Calculated properties

SrBa₂O₃ (Immm), uniaxial strain ∥ [010]: -1.5% / DFT-HSE06 / theoretical minimum direct energy gap: 3.400 eV
Sn5SSe2Te2 (R3m) / DFT-HSE06 (remark: doubtful: this method may have relaxed the cell to another structure than the given one) / theoretical minimum direct energy gap: 0.353 eV
magnesium telluride (F4̄3m) / DFT-PBEsol / theoretical minimum direct energy gap: 2.367 eV; vs observed: band gap = 3.5 eV (quoted in the Experimental column of Table 1)
yttrium oxytelluride (I4/mmm), +0.8% (110) biaxial strain / MN15-L / theoretical minimum direct energy gap: 2.562 eV
Au₂BaO₂ (I4₁/amd) / DFT-HSE06 / theoretical minimum direct energy gap: 2.461 eV / directional harmonic mean hole mass ⟨1/m_h*⟩⁻¹: 0.439 m_0
lead orthogermanate (P1) / rev-vdW-DF2 / theoretical minimum direct energy gap: 1.861 eV
germanium monosulfide (Pmn2₁) / DFT-HSE06 / theoretical minimum direct energy gap: 1.246 eV; vs observed: GeS (Pnma): smallest direct gap = 1.6 eV (single crystal, room-temperature absorption)
In₂ScAg₃Te₆ (C2) / DFT-HSE06 / theoretical minimum direct energy gap: 1.299 eV / directional harmonic mean hole mass ⟨1/m_h*⟩⁻¹: 0.441 m_0
HfCdN₂ (R3̄m) / DFT-HSE06 / theoretical minimum direct energy gap: 3.318 eV
SrPbTeO6 (P312), +3% shear strain between [0001] and [11-20] / r2SCAN0 / theoretical minimum direct energy gap: 4.469 eV
ordered Ba₁.₅Sr₀.₅Ag₂Se₃ (Cm) / OFR2 / theoretical minimum direct energy gap: 1.277 eV
IrCdNaH₆ (F4̄3m), same cell size and shape as NaMgIrH₆ / RS-DDH / theoretical minimum direct energy gap: 5.670 eV
ordered AlP₀.₅As₀.₅ (R3̄m), same cell size and shape as Ga₂PAs / N12-SX / theoretical minimum direct energy gap: 1.310 eV
SrGe4O9 (C2), on the lattice of CaGe4O9 / HISS / theoretical minimum direct energy gap: 6.690 eV
Sn₂ZrS₃Se₃ (P3m1), same cell size and shape as ZrPt₂S₃Se₃ / HSE06+D3(BJ) (remark: doubtful: the gap is so narrow that the bands may be crossed or inverted) / theoretical minimum direct energy gap: 1.325 eV
GaBP₂ (P3m1) / DFT-r2SCAN / theoretical minimum direct energy gap: 1.322 eV
selenium dioxide (Aea2) / HISS+SOC / theoretical minimum direct energy gap: 4.115 eV
ZrSiO4 (I-4m2) / DFT-PBEsol / theoretical minimum direct energy gap: 3.493 eV
aluminum monoxycarbide (R3̄m), under biaxial strain of +3% in the (112̄0) plane, other dimensions fixed / LMBJ / theoretical minimum direct energy gap: 1.522 eV
AlCdSbTe (R3m), same cell size and shape as ZnAlSbTe / evGW0@r2SCAN / theoretical minimum direct energy gap: 2.641 eV
calcium peroxide (Immm), under an applied pressure of 5 GPa / HSEsol / theoretical minimum direct energy gap: 4.526 eV
ordered CsMgAs₀.₅Sb₀.₅ (P4mm) / DFT-PBEsol / theoretical minimum direct energy gap: 0.995 eV
Al₃P₂As (P6₃mc) / DFT-r2SCAN / theoretical minimum direct energy gap: 2.526 eV
ordered Ga₀.₈₇₅Al₀.₁₂₅Se (P3m1) / B1WC / theoretical minimum direct energy gap: 1.862 eV
Sr₄BaN₂Se₂ (C2/m), same cell size and shape as BaSr₄N₂S₂ / DFT-HSE06 / theoretical minimum direct energy gap: 1.746 eV
silicon carbide (C2/m), [100] axis strained by -3.6%, remaining dimensions unchanged / OFR2 / theoretical minimum direct energy gap: 0.894 eV; vs observed: unstrained SiC (3C, F-43m): smallest direct gap = 6.0 eV (298 K)
Ti3N4 (C2/m), on the lattice of Hf3N4 / r2SCAN0 / theoretical minimum direct energy gap: 2.704 eV
RuLuCsH₆ (F4̄3m) / PBEsol+SOC / theoretical minimum direct energy gap: 1.783 eV
LiLaNBr (R3m) / r2SCAN0 / theoretical minimum direct energy gap: 4.235 eV
ordered Mg₀.₂Cd₀.₂Zn₀.₆Se (R3m) / DSH / theoretical minimum direct energy gap: 2.569 eV
Ti₂PbO₅ (Pmmn), under an applied pressure of 1.5 GPa / evGW0@PBEsol / theoretical minimum direct energy gap: 4.954 eV
ordered Mg₀.₅Cd₀.₂₅Zn₀.₂₅O (R3̄m), [0001] axis strained by +3%, remaining dimensions unchanged / DFT (LDA) / theoretical minimum direct energy gap: 1.558 eV